Simulation summary

| crystal | space group | method | result | experiment |
|---|---|---|---|---|
| germanium | - | DFT-r2SCAN | rate of change of the top mode's frequency with pressure 4.2 cm-1/GPa; mode Grüneisen parameter γ(ω_max) 1.02; min. Grüneisen γ (modes ≥ 50 cm-1) 1.02; volumetric elastic modulus 72 GPa | bulk modulus 74.9 GPa (diamond, 0 K) |
| Th₂B₂C₃ | Pnnm, no. 58 | DFT-r2SCAN | rate of change of the top mode's frequency with pressure 3.8 cm-1/GPa; mode Grüneisen parameter γ(ω_max) 0.45; min. Grüneisen γ (modes ≥ 50 cm-1) 0.2; volumetric elastic modulus 162 GPa | - |
| G-phase Hf₆Co₇Al₁₆ | - | DFT-r2SCAN | rate of change of the top mode's frequency with pressure 4.5 cm-1/GPa; mode Grüneisen parameter γ(ω_max) 1.56; min. Grüneisen γ (modes ≥ 50 cm-1) 0.8; volumetric elastic modulus 143 GPa | - |
| CuHg2GaSe4 | I-42m | r2SCAN+rVV10 | rate of change of the top mode's frequency with pressure 6.3 cm-1/GPa; mode Grüneisen parameter γ(ω_max) 1.69; min. Grüneisen γ (modes ≥ 50 cm-1) -0.5; volumetric elastic modulus 62 GPa | - |
| Nd2HgO4 | C2/m | DFT-r2SCAN | rate of change of the top mode's frequency with pressure 4.1 cm-1/GPa; mode Grüneisen parameter γ(ω_max) 0.63; min. Grüneisen γ (modes ≥ 50 cm-1) -0.3; volumetric elastic modulus 103 GPa | - |
| monoclinic MnSb2S4 | C2/m | r2SCAN+rVV10 | rate of change of the top mode's frequency with pressure -6.0 cm-1/GPa; mode Grüneisen parameter γ(ω_max) -0.44; min. Grüneisen γ (modes ≥ 50 cm-1) -0.54; volumetric elastic modulus 25 GPa | - |
| YAsS | Pnma, no. 62 | DFT-r2SCAN | rate of change of the top mode's frequency with pressure 2.7 cm-1/GPa; mode Grüneisen parameter γ(ω_max) 0.82; volumetric elastic modulus 88 GPa | - |
| SnBrCl | Pnma | r2SCAN+rVV10 | rate of change of the top mode's frequency with pressure -2.9 cm-1/GPa; mode Grüneisen parameter γ(ω_max) -0.22; min. Grüneisen γ (modes ≥ 50 cm-1) -0.63; volumetric elastic modulus 17 GPa | - |
| Ba₃CaFe₂O₉ | P6₃/mmc, no. 194 | r2SCAN+U | rate of change of the top mode's frequency with pressure 8.3 cm-1/GPa; mode Grüneisen parameter γ(ω_max) 1.22; min. Grüneisen γ (modes ≥ 50 cm-1) 0.54; volumetric elastic modulus 111 GPa | - |
| ordered Mg₀.₂₅Cd₀.₇₅Te | I4̄2m, no. 121 | r2SCAN+rVV10 | rate of change of the top mode's frequency with pressure 10.5 cm-1/GPa; mode Grüneisen parameter γ(ω_max) 1.72; min. Grüneisen γ (modes ≥ 50 cm-1) -1.3; volumetric elastic modulus 42 GPa | - |
| barium hexafluorohafnate | Cmme, no. 67 | DFT-r2SCAN | rate of change of the top mode's frequency with pressure 5.0 cm-1/GPa; mode Grüneisen parameter γ(ω_max) 0.57; volumetric elastic modulus 63 GPa | - |
| NbO-type tungsten mononitride | - | DFT-r2SCAN | rate of change of the top mode's frequency with pressure 4.2 cm-1/GPa; mode Grüneisen parameter γ(ω_max) 2.65; min. Grüneisen γ (modes ≥ 50 cm-1) 0.47; volumetric elastic modulus 372 GPa | WN (P-6m2): bulk modulus 383 GPa |
| trichromium dicarbide | Cmcm, no. 63 | DFT-r2SCAN | rate of change of the top mode's frequency with pressure 2.0 cm-1/GPa; mode Grüneisen parameter γ(ω_max) 0.70; min. Grüneisen γ (modes ≥ 50 cm-1) -0.29; volumetric elastic modulus 234 GPa | Cr3C2 (Pnma): bulk modulus 319 GPa (polycrystal, ultrasonic interferometry) |
| nickel orthogermanate | Fd3̄m, no. 227 | r2SCAN+U | rate of change of the top mode's frequency with pressure 4.9 cm-1/GPa; mode Grüneisen parameter γ(ω_max) 1.35; min. Grüneisen γ (modes ≥ 50 cm-1) 0.14; volumetric elastic modulus 208 GPa | bulk modulus 203 GPa |
| AgMg2InSe4 | I-42m | r2SCAN+rVV10 | rate of change of the top mode's frequency with pressure 9.6 cm-1/GPa; mode Grüneisen parameter γ(ω_max) 1.75; min. Grüneisen γ (modes ≥ 50 cm-1) -1.1; volumetric elastic modulus 52 GPa | - |
| TiAl₂ | Cmmm, no. 65 | DFT-r2SCAN | rate of change of the top mode's frequency with pressure 4.9 cm-1/GPa; mode Grüneisen parameter γ(ω_max) 1.59; min. Grüneisen γ (modes ≥ 50 cm-1) 1.34; volumetric elastic modulus 118 GPa | - |
| LuY₇O₁₂ | I2₁2₁2₁, no. 24 | DFT-r2SCAN | rate of change of the top mode's frequency with pressure 5.2 cm-1/GPa; mode Grüneisen parameter γ(ω_max) 1.33; min. Grüneisen γ (modes ≥ 50 cm-1) -0.4; volumetric elastic modulus 151 GPa | - |
| PrRu₂P₂ | I4/mmm, no. 139 | DFT-r2SCAN | rate of change of the top mode's frequency with pressure 1.1 cm-1/GPa; mode Grüneisen parameter γ(ω_max) 0.30; min. Grüneisen γ (modes ≥ 50 cm-1) 0.1; volumetric elastic modulus 105 GPa | - |
| YInTe₃ | Ama2, no. 40 | r2SCAN+rVV10 | rate of change of the top mode's frequency with pressure 4.4 cm-1/GPa; mode Grüneisen parameter γ(ω_max) 0.35; min. Grüneisen γ (modes ≥ 50 cm-1) 0.2; volumetric elastic modulus 15 GPa | - |
| C12A7 electride (C12A7:e-) | - | DFT-r2SCAN | rate of change of the top mode's frequency with pressure 8.5 cm-1/GPa; mode Grüneisen parameter γ(ω_max) 0.96; min. Grüneisen γ (modes ≥ 50 cm-1) -2.8; volumetric elastic modulus 105 GPa | - |
| InAsS | P2₁/m, no. 11 | r2SCAN+rVV10 | rate of change of the top mode's frequency with pressure 2.4 cm-1/GPa; mode Grüneisen parameter γ(ω_max) 0.48; min. Grüneisen γ (modes ≥ 50 cm-1) -0.2; volumetric elastic modulus 59 GPa | - |
| Nb₅Se₄ | I4/m, no. 87 | DFT-r2SCAN | rate of change of the top mode's frequency with pressure 2.8 cm-1/GPa; mode Grüneisen parameter γ(ω_max) 1.33; min. Grüneisen γ (modes ≥ 50 cm-1) 0.0; volumetric elastic modulus 122 GPa | - |
| Fe₅B₂ | Cmmm, no. 65 | DFT-r2SCAN | rate of change of the top mode's frequency with pressure 4.3 cm-1/GPa; mode Grüneisen parameter γ(ω_max) 1.07; min. Grüneisen γ (modes ≥ 50 cm-1) 0.87; volumetric elastic modulus 206 GPa | - |
| TaRu3 | I4/mmm | DFT-r2SCAN | rate of change of the top mode's frequency with pressure 1.8 cm-1/GPa; mode Grüneisen parameter γ(ω_max) 2.44; min. Grüneisen γ (modes ≥ 50 cm-1) 2.01; volumetric elastic modulus 294 GPa | - |